First-principles data

tetragonal PbSi3 (P-4m2, tetragonal), lattice fixed to that of SnSi3 by r2SCAN → computed energy gap 0.0 eV
Ba2TiNbO6 (Fm-3m), at 8 GPa by PBEsol → cell parameter a 7.950 Å, density ρ 6.760 g/cm^3, avg. NN distance r_NN 2.147 Å, average nearest-neighbor distance at the 6-coordinate Nb site 1.996 Å
calcite-type ScBO3, under 1.5 GPa pressure by PBE → dilatation ΔV/V -0.947 %
orthorhombic Li2BiNbO6 (Amm2, orthorhombic), uniaxial strain ε = +1.5% along [010] by PBE → reciprocal of the direction-averaged inverse hole effective mass 3.111 m_0, strain energy per atom 0.464 meV per atom, uniaxial stress (tension positive) 0.787 GPa
tetragonal NiAg2Al3 (P4/mmm, tetragonal) by PBE → density of states within about 0.2 eV of the Fermi energy 0.291 states/eV per atom
AlCd2 (I4/mmm) by PBEsol → density of states within about 0.2 eV of the Fermi energy 0.310 states/eV per atom, average v_F 12.27 10⁵ m/s
SnGe2SiO8 (C2/m), -1% biaxial strain in the (001) plane by PBEsol → reciprocal of the direction-averaged inverse hole effective mass 1.381 m_0, strain energy per atom 2.503 meV per atom, ⟨σ_∥⟩ (tension positive) -3.890 GPa
monoclinic W3MoSe4Te4 (Pm, monoclinic) by rev-vdW-DF2 (remark: doubtful) → CBM effective mass 0.48 m_0
Cd2Hg3Se2Te3 (Imm2), -3% biaxial strain in the (001) plane by PBEsol → strain energy per atom 7.883 meV per atom, ⟨σ_∥⟩ (tension positive) -1.284 GPa
Ge4SeS7, two-dimensional structure by PBE → reciprocal of the direction-averaged inverse hole effective mass 0.375 m_0
tetragonal SrNi2As2 (I4/mmm, tetragonal), +3% (001) biaxial strain by PBE → atomic volume 19 Å³/atom
monoclinic RuCo2NiSi8 (Cm, monoclinic), uniaxial strain ε = +2% along [001] by PBEsol → atomic volume 13 Å³/atom
YSc2In2N5 (I4mm) by vdW-DF-C09 → atomic volume 13 Å³/atom
fcc Ir by GFN1-xTB (tight binding) → Voigt–Reuss–Hill shear modulus 109.6 GPa, modulus of elasticity (Hill average) 280.6 GPa, elastic stiffness constant C11 351.2 GPa, elastic stiffness constant C12 143.4 GPa, elastic stiffness constant C44 113.6 GPa, Hill-averaged Poisson ratio 0.280; vs measured: shear modulus 220 GPa (fcc), Young's modulus 515 GPa (fcc), C11 580 GPa (fcc, 298 K), C12 242 GPa (single crystal, 300 K), C44 262 GPa (fcc), Poisson's ratio 0.2495 (298 K, quasi-isotropic)
cubic In2PAs (P213, cubic) by PBE → computed energy gap 0.0 eV
monoclinic TaMo3S6Se2 (Pm, monoclinic), -2% (001) biaxial strain by PBE+D3(BJ) → strain energy per atom 12.21 meV per atom, ⟨σ_∥⟩ (tension positive) -5.221 GPa
monoclinic Cu2GaAlO4 (P2/m, monoclinic) by SevenNet-0 (machine-learned potential) → Voigt–Reuss–Hill shear modulus 57.46 GPa, modulus of elasticity (Hill average) 154.3 GPa
trigonal Mg3Cu3S5Se (P3m1, trigonal) by PBEsol → density of states within about 0.4 eV of the Fermi energy 0.524 states/eV per atom
trigonal Bi5AsSe3Te3 (P3m1, trigonal), +3% (0001) biaxial strain by HSE06 (remark: doubtful: the k-points may have missed a band edge, or a crossing of bands) → computed lowest direct bandgap 0.388 eV
2H-CuAlO2, under 4 GPa pressure by PBEsol (remark: without LO-TO splitting) → maximum zone-center phonon frequency (no LO-TO splitting) 853 cm⁻¹; vs measured: CuAlO2 (delafossite, R-3m) at ambient pressure: highest zone-centre phonon 767 cm⁻¹ (powder, Raman spectroscopy)
cubic NbTi (Pm-3m, cubic) by RPBE → density of states within about 0.2 eV of the Fermi energy 1.917 states/eV per atom, average v_F 3.961 10⁵ m/s
tetragonal BaMo2As2 (I4/mmm, tetragonal), lattice fixed to that of BaCr2As2 by RPBE → computed energy gap 0.0 eV
tetragonal BaGe4 (I4/mmm, tetragonal) by PBEsol → E_form -0.3 eV atom⁻¹
orthorhombic Ba4Ti3O10 (Cmce, orthorhombic), uniaxial strain ε = +2.4% along [010] by MACE-MPA-0 (machine-learned potential) → atomic volume 15 Å³/atom